Calculated properties

1. ZrTiO4 in P-421m, (100) surface, 11.8 Å film: DFT-HSE06 theoretical band gap 4.26 eV; vs experimental value: bulk ZrTiO4 (alloy, Pbcn): band gap = 3.65 eV (diffuse reflectance at room temperature)